Simulation summary

At the r2SCAN level, rhombohedral Co6NiPdSi8 (R3) shows an E_f of -0.44 eV/atom.

At the TPSS level, neutral antimony on the aluminum site (Sb(Al)) (site 5 of 5) in rhombohedral Al5PAs3Sb (R3m) (relative to the pure elements, supercell of 70 atoms) (remark: doubtful: it includes the strain energy of another functional's geometry) shows a formation energy E_f of 2.63 eV.

According to LDA, a neutral missing carbon atom (Va(C)) in trigonal V3CN2 (P-3m1) (relative to the pure elements, supercell of 24 atoms) (remark: doubtful: it includes the strain energy of another functional's geometry) has a formation energy E_f of 0.28 eV.

According to HSE06, a freestanding sheet of rhombohedral Ga2TeSe (R3m) (2L) has a computed bandgap of 1.70 eV. When GaTe0.5Se0.5 (alloy, monoclinic, C2/m) is measured, the band gap is 1.8 eV (nanostructure, photoluminescence).

According to PBEsol, neutral aluminum on the ruthenium site (Al(Ru)) in cubic RuNiAl2 (Fm-3m) (32-site supercell) has a DOS near E_F (about ±0.4 eV) of 0.404 states/eV per atom.

According to PBEsol+D3, arsenic replacing phosphorus (As(P)) (site 2 of 6) in monoclinic InGaP2 (Cm) (1 of 18 replaced) (remark: doubtful: it includes the strain energy of another functional's geometry) has a substitution energy of 0.13 eV.

At the r2SCAN level, cubic Cs2CdHgBr6 (Fm-3m) shows a highest zone-center phonon frequency of the computed cell of 177.0 cm^-1.

At the SevenNet-l3i5 (machine-learned potential) level, a neutral Ca vacancy in CaCo2P2 (I4/mmm) (25-atom cell, from the pure elements) shows a formation energy E_f of 2.71 eV.

According to PET-OMAD-S (machine-learned potential), orthorhombic InB2Sb3(100) (Imm2) (7.9 Å thin film) has a surface energy γ of 0.66 J/m².

According to PBE, rhombohedral TaGe2Sb(11-20) (R3m) (7.3 Å thin film) has an E_vac − E_F of 4.58 eV.

At the PBEsol level, the (001) surface of rock-salt AlAs (Fm-3m) (7.9 Å film) shows a surface energy γ of 0.62 J/m².

At the r2SCAN+D3(BJ) level, a freestanding sheet of rhombohedral Sb2SeTe2 (R3m) (1 layer thick) shows a cleavage energy of 0.36 J/m².

At the LDA level, the (101) surface of PdPb2 (I4/mcm) (11.3 Å film) shows an E_vac − E_F of 4.13 eV.

According to r2SCAN+D4, a sheet of Al2SeS (P63mc) (2 layers) (remark: doubtful) has a m_e* of 0.53 m₀.

At the LDA level, monoclinic Ta3Nb2(001) (C2/m) (5.1 Å thin film) shows a DOS near E_F (about ±0.2 eV) of 1.077 states/eV per atom.

At the PBEsol level, tetragonal PbSn4SeTe4 (I4/mmm) shows a single-crystal elastic constant C33 of 132.3 GPa, a single-crystal elastic constant C44 of 14.69 GPa and a ν_VRH of 0.258.